DFT results

GGA-PBEsol run on Ti₃CrTe₆ (#148) finished: net magnetic moment = 0.28 μB per atom
r²SCAN+D3(BJ) run on C₁₈H₁₄N₂S₄ (#14), biaxial ε∥ = -1%, (100) plane finished: volume = 10.8 Å³ per atom [expt.: unstrained C18H14N2S4 (P21/c): volume = 11.28 Å³/atom (295 K, diffraction)]
MACE-MPA-0 (machine-learned potential) run on In₃Al₂GaN₅As (#8), uniaxially strained by -1% along [010] finished: volume = 14.9 Å³ per atom
WC run on Co3CuAg4 (P4/mmm) (remark: doubtful: it includes the strain energy of another functional's geometry) finished: formation energy = 0.38 eV per atom
r²SCAN run on Ru₇Co (#225) finished: density of states within about 0.2 eV of the Fermi level = 1.019 states/eV per atom, elastic constant C11 = 518.4 GPa, elastic constant C12 = 228.2 GPa
GGA-PBEsol run on LaCoH₅ (#71), 8 GPa finished: volume = 7.8 Å³ per atom
r²SCAN run on Nb₂CoSi₃ (#65) finished: density = 6.517 g/cm³, mean distance to the nearest neighbour = 2.567 Å, lattice constant a = 3.638 Å, lattice constant b = 12.78 Å, lattice constant c = 3.607 Å, mean distance from the Si site to its 12 nearest neighbours = 2.720 Å
r²SCAN run on RbLiCdSe2 (I-4m2) finished: elastic constant C13 = 12.66 GPa, elastic constant C33 = 39.50 GPa, elastic constant C44 = 8.46 GPa, Poisson's ratio (Hill average) = 0.271, longitudinal speed of sound in a polycrystal = 3.083 km/s, transverse speed of sound in a polycrystal = 1.727 km/s